Calculated properties

Task: estimate the PBEsol result for the eta2-AlCu (100) surface (C2/m) (film 5.9 angstroms in thickness).
Answer: mean NN distance 2.411 Å, film thickness (nucleus to nucleus) 4.669 Å and smallest interatomic separation 2.373 Å

Q: What does PBEsol give for zinc-blende ZnSe (F-43m)?
A: The max. Γ phonon freq. (computed cell) is 216.1 cm⁻¹.

Q: What does PBEsol give for the face-centered cubic Rh (111) surface (film 10.9 angstroms in thickness)?
A: The specific surface energy is 2.45 J m⁻².

Task: estimate the LDA result for Zn substituting for Mn in MnFeNi6 (Fm-3m) (1 in 4).
Answer: DOS within ~0.4 eV of E_F 0.855 states/eV per atom, degree of spin polarisation around E_F -30.80 %, total magnetic moment per cell 34.37 Bohr magnetons and largest on-site spin moment 3.288 Bohr magnetons

Q: What does PET-OMat-S (machine-learned potential) give for the ordered Ta0.6Nb0.4C (010) surface (Immm) (film 8.9 angstroms in thickness)?
A: The specific surface energy is 1.15 J m⁻².

Task: estimate the PBEsol result for the (111) surface of Cs2TeCl6 (Fm-3m) (17.4 Å film).
Answer: electron affinity χ 3.75 eV

Q: What does PBEsol give for full-Heusler LiIrGa2?
A: The DOS within ~0.2 eV of E_F is 0.386 states/eV per atom and the Fermi-surface average of v_F is 8.172 10⁵ m/s.

Q: What does r2SCAN give for RuPdZnPb (P4mm)?
A: The DOS within ~0.4 eV of E_F is 0.431 states/eV per atom.

Task: estimate the revPBE result for Cl substituting for S (next to 1 Ta and 2 W) in a sheet of TaWS4 (6.25% Cl).
Answer: DOS within ~0.4 eV of E_F 0.336 states/eV per atom

Task: estimate the rSCAN result for the γ-LiBO2 (110) surface (film 8.9 angstroms in thickness) (remark: doubtful: it includes the strain energy of another functional's geometry).
Answer: specific surface energy 0.92 J m⁻²

When RuO2 (P42/mnm) is measured, the formation enthalpy is -305 kJ/mol (tetragonal, 298 K).
Task: estimate the PBEsol result for RuO2 (P42/mnm).
Answer: formation energy from the elements -1.11 eV atom⁻¹

Task: estimate the PBEsol result for the (110) surface of NiCuO4 (Imma) (4.0 Å film).
Answer: net magnetization 0.17 Bohr magnetons per atom

Task: estimate the PBE result for a W-on-Ta substitution in tantalum molybdenum nitride (TaMoN) (P4/nmm) (12.5% W doping).
Answer: DOS within ~0.4 eV of E_F 0.311 states/eV per atom

Experimentally, the (110) surface of InSb (F-43m) has an ionisation energy of 4.77 eV (single crystal, (110) face, photoelectric threshold).
Q: What does r2SCAN+rVV10 give for the zinc blende InSb (110) surface (film 9.2 angstroms in thickness)?
A: The ionization potential is 4.77 eV.

Q: What does LDA give for the ordered Ga0.8Al0.2As (11-20) surface (Cm) (film 6.0 angstroms in thickness)?
A: The ionization potential is 5.25 eV.

Q: What does r2SCAN give for Ba substituting for Rb in CsRbSb2O6 (Fm-3m) (1 in 4)?
A: The substitutional energy is -5.06 eV.

Task: estimate the rVV10 result for the (001) surface of CoAs2 (P21/c) (10.6 Å film) (remark: doubtful: it includes the strain energy of another functional's geometry).
Answer: specific surface energy 1.20 J m⁻²

Q: What does MACE-MPA-0 (machine-learned potential) give for the AlB2N2P (100) surface (Imm2) (film 6.7 angstroms in thickness)?
A: The specific surface energy is 0.76 J m⁻².

Q: What does WC give for the (100) surface of PtNiGeSi (Pmn21) (5.4 Å film)?
A: The calculated energy band gap is 0.00 eV.

Task: estimate the r2SCAN result for a neutral Mo antisite on the W site in ordered W0.5Mo0.5N (P3m1) (supercell of 36 atoms).
Answer: DOS within ~0.4 eV of E_F 0.648 states/eV per atom

Task: estimate the PBE result for a 2D form of 3R-NbSe2 (R3m) (1-layer) (remark: doubtful: it includes the strain energy of another functional's geometry).
Answer: formation energy from the elements -0.84 eV atom⁻¹

Q: What does LDA give for Cu2ZnGeTe4 (I-4) (ε_biaxial = +0.8%, strain plane (001))?
A: The calculated energy gap between occupied and unoccupied states is 0.000 eV.

Task: estimate the r2SCAN+rVV10 result for a 2D form of MgSn2GeO4 (Pm) (1-layer).
Answer: hole conductivity effective mass (directional harmonic mean) 4.571 m₀

Task: estimate the PBE result for a neutral O vacancy defect (4-fold site) in fergusonite LuTaO4 (C2/c) (24-atom supercell, referenced to the pure elements).
Answer: defect formation enthalpy ΔH_f 5.92 eV

Q: What does PET-OMat-S (machine-learned potential) give for Fe2SbAsS2 (P-1)?
A: The formation energy from the elements is -0.39 eV atom⁻¹.

Q: What does PBE give for a Se-on-Cl substitution in CaFCl (Pmmn) (12.5% Se-doped, under +1.2% (100) epitaxial strain)?
A: The total magnetic moment per cell is 1 Bohr magnetons and the largest on-site spin moment is 0.487 Bohr magnetons.

Q: What does PBE give for a Zn-on-Hg substitution (site 2 of 2) in a sheet of Hg6Si2O7 (8.33% Zn doping)?
A: The electron affinity χ is 3.75 eV.

Task: estimate the PBE+D3(BJ)-ATM result for ordered In0.5Al0.25Ga0.25P0.75As0.25 (Cm).
Answer: bulk modulus K 71 GPa

As measured, bulk LiGaO2 (Pna21) has a band gap of 5.6 eV (powder, optical band gap).
Q: What does PBEsol give for the alpha-LiGaO2 (11-20) surface (film 5.8 angstroms in thickness)?
A: The calculated energy band gap is 2.63 eV.

Task: estimate the PBE+D3(BJ) result for a Sb-on-S substitution in NbWS2Se2 (P-6m2) (25% Sb doping).
Answer: DOS within ~0.4 eV of E_F 0.375 states/eV per atom

Q: What does SCAN give for the Mg6S3Te2Se (10-10) surface (P31m) (film 19.2 angstroms in thickness)?
A: The ionization potential is 6.19 eV.

Task: estimate the PBE result for a (0001)-oriented surface of Ni2In3 intermetallic (P-3m1) (film 16.1 angstroms in thickness).
Answer: mean NN distance 2.667 Å, film thickness (nucleus to nucleus) 14.55 Å and smallest interatomic separation 2.641 Å